Calculated properties

* WMoO6 (P21/m): DFT (r2SCAN) (remark: doubtful: it includes the strain energy of another functional's geometry) enthalpy of formation -2.15 eV/atom
* barium tin titanium oxide Ba$_{2}$SnTiO$_{6}$ (Amm2, No. 38), +1.5% strain applied along the [010] axis: PET-OMat-S (machine-learned potential) strain energy 1.804 meV/atom, σ$_{uniaxial}$ (tensile > 0) 2.695 GPa
* Fe$_{2}$Co$_{3}$Ni$_{3}$ intermetallic (Fmmm, No. 69): PET-OMat-S (machine-learned potential) compression modulus 183 GPa
* antifluorite rubidium sulfide: DFT (r2SCAN) atomic volume 39.1 Å³ per atom; vs expt.: volume = 37.31 Å³/atom (diffraction)
* ordered Cd$_{0.2}$Mg$_{0.8}$S$_{0.6}$Se$_{0.4}$ (R3m, No. 160): hybrid DFT (HSE06) calculated min. direct gap 3.273 eV
* ordered In$_{1.5}$Al$_{0.5}$O$_{3}$ (R3, No. 146), biaxially strained by -3.6% in the (0001) plane: DFT (PBEsol) cell parameter a 5.141 Å, c 14.56 Å, ρ 6.990 g cm⁻³, average distance from each atom to its closest neighbor 1.964 Å, shortest O–neighbor distance in the first coordination shell 1.885 Å, d$_{max}$ from O to its first coordination shell 2.259 Å
* lead scandium niobate (Pb$_{2}$ScNbO$_{6}$) (Pmm2, No. 25): WC calculated min. direct gap 2.233 eV; vs expt.: Pb2ScNbO6 (alloy, Pm-3m): band gap = 3.2 eV (optical absorption edge)
* HfZrSiO$_{6}$ (P3m1, No. 156), at the lattice parameters of HfZrTiO$_{6}$: DFT (PBE) calculated energy band gap 2.50 eV